HSE06@PBE run on anti-CdCl2-type Cs2O [R-3m], at 1.5 GPa finished: calculated minimum direct band gap = 3.651 eV [experiment: Cs2O (R-3m) at ambient pressure: smallest direct gap = 2.2 eV (powder, 4.2 K, optical absorption)]
GGA-PBEsol run on cubic magnesia [No. 225], -0.8% strain applied along the [001] axis finished: lowest optical phonon frequency at Γ (imaginary shown as negative) = 385.2 cm^-1
PET-OMAD-S (machine-learned potential) run on hexagonal CdLaGe [No. 186] finished: enthalpy of formation = -0.55 eV atom⁻¹
GGA-PBEsol run on tetragonal HfTi2C2N [No. 107] finished: B0 = 264 GPa